DFT results

rVV10 predicts that TiPtSe4 (P-3m1) (remark: without LO-TO splitting) has a highest Γ-point phonon frequency of 271 cm^-1.
GW (G0W0 from r2SCAN) predicts that CdInPS (R3m, rhombohedral) has a calculated E_gap of 1.59 eV.
DFT (PBEsol) predicts that Mo6PtAl (Pm-3) has a density of states within about 0.2 eV of the Fermi energy of 0.650 states/eV per atom, a shear modulus (VRH average) of 128.9 GPa, an E_VRH of 333.0 GPa, a single-crystal elastic constant C11 of 512.4 GPa, a single-crystal elastic constant C12 of 143.9 GPa and a single-crystal elastic constant C44 of 101.1 GPa.
GW (G0W0 from HSE06) predicts that Rb2NaLiS2 (P-4m2, tetragonal) has a calculated E_gap of 4.78 eV.
hybrid DFT (HSE06) predicts that CdZn4Se4Te (Imm2, orthorhombic) has a formation energy from the elements of -0.78 eV per atom.
RPA@r2SCAN predicts that TiNi4 (I4/m, tetragonal) has a formation energy from the elements of -0.24 eV per atom.
PBE0 predicts that Zn2SnO4 (Cmmm, orthorhombic) has a volume per atom of 11.7 A^3/atom.
rev-vdW-DF2 predicts that SrCu2Te2 (I4/mmm, tetragonal) (+1.2% uniaxial strain along [100]) has an E_strained − E_unstrained of 0.958 meV per atom and a stress along the uniaxial loading direction (positive for tension) of 1.029 GPa.
DFT (r2SCAN) gives CsRbK2Cd4As4 (C2/m, monoclinic) (+1.2% uniaxial strain along [001]) (remark: without LO-TO splitting) a highest Γ-point phonon frequency of 198 cm^-1.
PET-OMAD-S (machine-learned potential) predicts that wurtzite MgS (P6_3mc, hexagonal) (started as wurtzite) has a bulk elastic modulus of 56 GPa. When MgS (Fm-3m) is measured, the bulk modulus is 78.9 GPa (powder, high-pressure equation of state).
DFT (PBEsol) predicts that YNi2Al (P6_3/mmc, hexagonal) (on the lattice of ScNi2Al) has a basal-plane resistivity due to electron-phonon scattering at 300 K of 14.06 μΩ·cm, a phonon-induced electrical resistivity in the c direction at 300 K of 20.01 μΩ·cm, an electron-phonon coupling constant λ of 0.317 and an electron mean free path (EMFP) at 300 K of 7.646 nm.
hybrid DFT (HSE06) gives YNiAuZn (R3m, rhombohedral) (+0.75% biaxial strain in the (0001) plane) a calculated E_gap of 0.00 eV.
hybrid DFT (HSE06) gives GaN a calculated E_gap of 3.21 eV. Experimentally, it has a band gap of 3.4 eV (wurtzite, optical).
DFT (r2SCAN) predicts that cubic ZnS has an orientation-averaged phonon thermal conductivity at 300 K of 35.23 W/m-K and a mean κ_lat of the monoisotopic crystal at T = 300 K of 39.78 W/m-K. In experiments on it, the thermal conductivity is 0.27 W/(cm K), or 27 W/(m K) (cubic, 300 K).
DFT (r2SCAN) predicts that VNiAs (P-62m, hexagonal) has a formation energy from the elements of -0.42 eV per atom.
PET-OMAD-S (machine-learned potential) gives PbSi5 (C2/m, monoclinic) (+2.4% biaxial strain in the (001) plane, other dimensions held) (remark: without LO-TO splitting) a highest Γ-point phonon frequency of 459 cm^-1.
PBEsol+SOC predicts that NbPS (Immm, orthorhombic) has a calculated E_gap of 0.00 eV. Measurements on it find a band gap of 0 eV (a metal, no gap).
vdW-DF3-opt2 gives Y3Hg2In (P4/mmm, tetragonal) a density of states within about 0.4 eV of the Fermi energy of 0.851 states/eV per atom.
r2SCAN+rVV10 predicts that SnTe (P3m1, trigonal) has a calculated E_gap of 0.00 eV. As measured, SnTe (phase not stated) has a band gap of 0.3 eV (4.2 K, direct, band order inverted at L).
HSE12s gives VPd2 (Immm) (-1.6% uniaxial strain along [001]) a volume per atom of 13.9 A^3/atom. Measurements on unstrained VPd2 (Immm) find a volume of 14.18 Å³/atom (diffraction).
GFN1-xTB (tight binding) predicts that GeBi2Te4 (R-3m, rhombohedral) (-0.5% uniaxial strain along [0001]) (remark: without LO-TO splitting) has a highest Γ-point phonon frequency of 180 cm^-1. Experimentally, unstrained GeBi2Te4 (R-3m) has a highest zone-centre phonon of 159.8 cm⁻¹ (single crystal, 4 K, Raman scattering).
rVV10 gives TiSnPtSe6 (P3m1) (+2.4% biaxial strain in the (0001) plane) a density of states within about 0.2 eV of the Fermi energy of 0.341 states/eV per atom, an E_strained − E_unstrained of 10.33 meV per atom and an average in-plane normal stress (+ tensile, − compressive) of 2.771 GPa.
DFT (r2SCAN) gives Cu3AgIn (Cm) a volume per atom of 14.6 A^3/atom.
PET-OMat-S (machine-learned potential) gives MgCd2Zn2Se5 (Imm2, orthorhombic) a shear modulus (VRH average) of 19.50 GPa, an E_VRH of 51.56 GPa, a polycrystalline Poisson's ratio ν (Hill average) of 0.322, a longitudinal acoustic velocity (polycrystalline average) of 3.927 km/s, a v_t (polycrystal) of 2.011 km/s and a Debye characteristic temperature from elastic data of 224.4 K.